First-principles data

DFT-HSE06 predicts that C substituting for S in InS in Pnnm (12.5% C) has a lattice parameter a of 5.080 Å, a length of lattice vector b of 10.33 Å, a length of lattice vector c of 3.909 Å, a mean dopant-site bond length (CN = 3) of 2.223 Å and a relative change in mean atomic volume of 0.392 %. DFT-r2SCAN predicts that SnGaAuZr in No. 47 has a lattice parameter a of 4.054 Å, a length of lattice vector b of 4.238 Å and a length of lattice vector c of 4.490 Å. DFT-PBEsol predicts that Y substituting for La in LaGa2 in Cmmm (under -2.4% of biaxial strain in the (11-20) plane, 12.5% Y) has a lattice parameter a of 4.290 Å, a length of lattice vector b of 7.262 Å, a length of lattice vector c of 4.263 Å, a mean dopant-site bond length (CN = 12) of 3.216 Å and a relative change in mean atomic volume of -0.662 %. DFT-PBEsol predicts that MnFeCoPd in P4mm has a lattice parameter a of 2.723 Å, a length of lattice vector c of 6.505 Å, a ρ_calc of 9.507 g/cm^3, a ⟨dNN⟩ of 2.453 Å and a closest atom–atom distance of 2.352 Å. DFT-HSE06 gives Bi at the Ge position (Bi_Ge) in orthorhombic magnesium germanium nitride (1 in 8) a lattice parameter a of 5.602 Å, a length of lattice vector b of 6.641 Å, a length of lattice vector c of 5.229 Å, a mean dopant-site bond length (CN = 4) of 2.184 Å and a relative change in mean atomic volume of 3.953 %. DFT-HSE06 gives LaYS3 in P21/m a lattice parameter a of 7.900 Å, a length of lattice vector b of 4.006 Å, a length of lattice vector c of 7.939 Å, a ρ_calc of 4.298 g/cm^3, a ⟨dNN⟩ of 2.723 Å and a ∠(a, c) of the conventional cell of 94.83 degrees. DFT-PBEsol gives Al at the Pt position (Al_Pt) in AgPt2Y5 in No. 69 (1 in 8) a lattice parameter a of 11.01 Å, a length of lattice vector b of 11.02 Å, a length of lattice vector c of 12.97 Å, a mean dopant-site bond length (CN = 9) of 2.997 Å and a relative change in mean atomic volume of 0.661 %. DFT-r2SCAN gives RuTi3Zr2N6 in No. 12 a lattice parameter a of 5.346 Å, a length of lattice vector b of 9.243 Å, a length of lattice vector c of 5.382 Å and a ∠(a, c) of the conventional cell of 109.1 degrees. DFT-HSE06 predicts that a two-dimensional structure of CaOBr has a lattice parameter a of 4.443 Å, a length of lattice vector b of 6.369 Å and a vertical height h between the lowest and highest atoms of 6.082 Å. DFT-r2SCAN predicts that La3CoGa3Ge2 in P31m has a lattice parameter a of 7.285 Å and a length of lattice vector c of 4.332 Å. DFT-r2SCAN gives Sb at the Si position (Sb_Si) (site 2 of 2) in Y2Mg3Si3N8 in No. 6 (1 in 6) a lattice parameter a of 4.918 Å, a length of lattice vector b of 6.676 Å, a length of lattice vector c of 6.146 Å, a mean dopant-site bond length (CN = 4) of 1.980 Å and a relative change in mean atomic volume of 4.248 %. DFT-r2SCAN predicts that In at the Sn position (In_Sn) (site 1 of 2) in SnSi3C2Ge2 in No. 6 (1 in 4) has a lattice parameter a of 6.295 Å, a length of lattice vector b of 3.570 Å, a length of lattice vector c of 12.07 Å, a mean dopant-site bond length (CN = 3) of 2.246 Å and a relative change in mean atomic volume of -0.047 %. DFT-HSE06 predicts that Cd at the vanadium position (Cd_V) in VTaO5 in No. 62 (1 in 4) has a lattice parameter a of 12.28 Å, a length of lattice vector b of 5.582 Å, a length of lattice vector c of 7.031 Å, a mean dopant-site bond length (CN = 4) of 2.134 Å and a relative change in mean atomic volume of 4.999 %. As measured, Ca2SnO4 (Pbam) has a = 5.75, b = 9.699, c = 3.266 Å (orthorhombic Pb2PtO4-type, powder XRD, on the paper's own axes). DFT-PBEsol predicts that dicalcium stannate (Ca2SnO4) in No. 55 has a lattice parameter a of 5.729 Å, a length of lattice vector b of 9.665 Å and a length of lattice vector c of 3.264 Å. DFT-r2SCAN gives Mn at the Ni position (Mn_Ni) in Ni2Nb in No. 227 (1 in 16) a lattice parameter a of 6.767 Å, a mean dopant-site bond length (CN = 6) of 2.374 Å and a relative change in mean atomic volume of 1.524 %. DFT-r2SCAN predicts that Ag at the Cu position (Ag_Cu) in ZnCu2Au in No. 47 (1 in 16) has a lattice parameter a of 2.767 Å, a length of lattice vector b of 3.629 Å, a length of lattice vector c of 5.485 Å, a mean dopant-site bond length (CN = 12) of 2.750 Å and a relative change in mean atomic volume of 1.508 %. DFT-r2SCAN gives Zr substituting for Ta (4-fold site) in Ta10Ge5Si in F222 (1 in 20) a lattice parameter a of 9.384 Å, a length of lattice vector b of 9.391 Å, a length of lattice vector c of 12.01 Å, a mean dopant-site bond length (CN = 4) of 2.607 Å and a relative change in mean atomic volume of 0.852 %. DFT-r2SCAN gives Al substituting for Zn in Ba2CoZnN in P4/mmm (1 in 6) a lattice parameter a of 5.822 Å, a length of lattice vector c of 3.518 Å, a mean dopant-site bond length (CN = 10) of 3.400 Å and a relative change in mean atomic volume of 0.783 %. DFT-r2SCAN predicts that In at the Ga position (In_Ga) (site 1 of 4) in Ga6PAs5 in No. 25 (1 in 24) has a lattice parameter a of 3.993 Å, a length of lattice vector b of 11.99 Å, a length of lattice vector c of 5.644 Å, a mean dopant-site bond length (CN = 4) of 2.578 Å and a relative change in mean atomic volume of 0.986 %. DFT-r2SCAN predicts that SnPbMgS3 in No. 156 has a lattice parameter a of 3.995 Å and a length of lattice vector c of 9.994 Å. DFT-HSE06 predicts that Se at the Cl position (Se_Cl) (site 1 of 2) in InK2CsCl6 in No. 146 (1 in 18) has a lattice parameter a of 7.801 Å, a length of lattice vector c of 20.46 Å, a mean dopant–nearest-neighbour distance of 2.639 Å and a relative change in mean atomic volume of 1.314 %. DFT-PBEsol predicts that Bi at the Pb position (Bi_Pb) (site 2 of 3) in SnCdPb3Te5 in No. 8 (1 in 9) has a lattice parameter a of 7.663 Å, a length of lattice vector b of 4.497 Å, a length of lattice vector c of 18.53 Å, a mean dopant-site bond length (CN = 6) of 3.158 Å and a relative change in mean atomic volume of 0.020 %. DFT-r2SCAN predicts that RaAs3 in No. 12 has a lattice parameter a of 10.50 Å, a length of lattice vector b of 7.923 Å and a length of lattice vector c of 6.232 Å. DFT-r2SCAN predicts that Ge2Si in No. 164 has a lattice parameter a of 3.952 Å and a length of lattice vector c of 19.34 Å.